compound & space group & system & lab value & functional & remark & result \\
\hline
PtSbTe & P2$_1$3 & Cu$_\text{Pt}$, 1 in 8 & - & DFT-r2SCAN & - & substitution energy 1.01 eV \\
SnGeTe$_3$ & P$\bar{3}$1m & atomically thin sheet, 1 layer & - & rVV10 & - & work function 5.11 eV \\
CaAuIn$_2$ & Cmcm & - & - & DFT-PBEsol & - & formation energy -0.58 eV per atom \\
Mn$_3$Co$_3$Si$_2$ & R3m & - & - & PET-OMat-S (machine-learned potential) & - & lowest optical phonon at the zone centre (negative if imaginary) 150.6 cm⁻¹ \\
Y4FeGa12 & Im-3m & - & - & DFT-HSE06 & doubtful & density of states within about 0.4 eV of the Fermi level 0.244 states/eV per atom; spin polarisation near the Fermi level -18.53 % \\
Sc$_5$SnBi$_4$ & I4/m & Ag$_\text{Bi}$, 1 in 12 & - & PET-OMAD-S (machine-learned potential) & - & substitution energy 1.90 eV \\
WAs$_2$ & C2/m & - & - & v2-sregTM & - & density of states within about 0.4 eV of the Fermi level 0.401 states/eV per atom \\
IrCo$_5$(10$\bar{1}$0) & P$\bar{6}$2m & 7.5 Å film & - & DFT-PBEsol & - & mean distance to the nearest neighbour 2.399 Å; distance between the film's outermost nuclei 6.100 Å; shortest distance between two atoms 2.337 Å \\
ZrInTe(100) & I4/mmm & 8.0 Å film & - & HSE12s & - & work function 4.38 eV \\
SnHgS$_2$ & P$\bar{3}$m1 & - & - & DFT-HSE06 & - & calculated band gap 0.49 eV \\
orthorhombic Cu$_2$ZnSiS$_4$ & - & - & a = 7.437, b = 6.4, c = 6.139 Å (296 K, diffraction, on the paper's own axes) & DFT-HSE06 & - & lattice constant a 7.354 Å; lattice constant b 6.481 Å; lattice constant c 6.151 Å \\
CuAu-type NbIr & - & Ag$_\text{Ir}$, 1 in 16 & - & r2SCAN+rVV10 & - & density of states within about 0.4 eV of the Fermi level 0.730 states/eV per atom \\
Pt$_5$Pd$_3$(110) & P4/mmm & 3.9 Å film & - & EAM (force field) & - & surface energy 2.19 J/m² \\
PtNi2CuAl4 & P4mm & Ge substituting for Al (next to 6 Al and 8 Ni), 1 in 16 & - & mBEEF & doubtful: it includes the strain energy of another functional's geometry & substitution energy 1.15 eV \\
Sn$_2$GeSi$_3$N$_8$ & Cm & O$_\text{N}$ (site 1 of 6), 1 in 16 & - & DFT-HSE06 & doubtful: it includes the strain energy of another functional's geometry & substitution energy -1.26 eV \\
NbSe$_5$ & Cmcm & atomically thin sheet, 1 layer & - & HSE06+D3(BJ) & doubtful: it includes the strain energy of another functional's geometry & formation energy -0.31 eV per atom \\
VW$_2$Cr$_3$ & P4/mmm & - & - & DFT-PBEsol & - & bulk modulus 279 GPa \\
Ti2CSb & R-3m & (11-20) surface, 4.8 Å film & - & DFT-PBEsol & - & surface energy 2.02 J/m² \\
ScNi$_5$Ga$_7$ & C2 & V$_\text{Ni}^{0}$ (next to 6 Ga and 4 Ni), 26-atom cell & - & OFR2 & doubtful: the average over energy may be far from the value at the Fermi level itself, and can even change the other way & density of states within about 0.4 eV of the Fermi level 0.512 states/eV per atom \\
AgAlTe2 & I-42d & Fe substituting for Al, 10% Fe & undoped AgAlTe2 (chalcopyrite, I-42d): band gap 2.27 eV (direct) & DFT-HSE06 & - & calculated widest gap near the Fermi level 1.108 eV; calculated gap between filled and empty levels 1.108 eV; net spin moment of the cell 5 μB; largest spin moment on one atom 3.842 μB \\
Hf$_4$TiN$_5$(001) & I4/m & 4.5 Å film & - & DFT-PBEsol & - & surface energy 1.69 J/m² \\
Ti$_2$MoGa$_2$ & P4/mbm & - & - & SevenNet-0 (machine-learned potential) & - & formation energy -0.45 eV per atom \\
TiMoMn$_4$ & F$\bar{4}$3m & - & - & SCAN & - & density of states within about 0.4 eV of the Fermi level 1.329 states/eV per atom \\
SrZn$_2$Al$_6$ & P4/mmm & K$_\text{Sr}$, 1 in 4 & - & DFT-PBEsol & - & density of states within about 0.4 eV of the Fermi level 0.415 states/eV per atom \\
Mg$_6$Pd$_5$Sn & C2/m & V$_\text{Pd}^{0}$ (site 3 of 3), 24-atom cell & - & DFT-r2SCAN & - & density of states within about 0.4 eV of the Fermi level 0.330 states/eV per atom \\
ScZrSi & P-62m & neutral Zr vacancy, 27-atom cell & - & DFT-r2SCAN & - & mean outward shift of the defect site's first shell of neighbours 0.006 Å; largest shift of a host atom 0.275 Å \\
Ti$_3$InO & Cmcm & V$_\text{O}^{0}$, 30-atom cell, from the pure elements & - & DFT-PBEsol & - & formation energy 6.15 eV \\
BaNi$_2$SnSb(100) & P4/nmm & 6.8 Å film & - & r2SCAN+rVV10 & - & density of states within about 0.2 eV of the Fermi level 0.809 states/eV per atom \\
RuCu$_3$Al$_4$ & P4/mmm & - & - & PBEsol+DMFT & - & largest lasting moment of a d shell in the paramagnet 0.113 μB; largest instantaneous moment of a d shell 1.343 μB \\
UAg2F8 & I4/mmm, no. 139 & - & - & DFT-r2SCAN & - & formation energy -2.65 eV per atom \\
Tl$_2$CrFI$_3$ & Immm & - & - & DFT-r2SCAN & - & lattice constant a 4.039 Å; lattice constant b 5.896 Å; lattice constant c 18.67 Å; density 6.428 g/cm³; mean distance to the nearest neighbour 2.836 Å; mean distance from I to its nearest neighbour 2.943 Å \\
vacancy-ordered double perovskite Cs2TeBr6 & Fm-3m & - & volume 35.85 Å³/atom (diffraction) & DFT-HSE06 & - & volume 39.1 Å³ per atom \\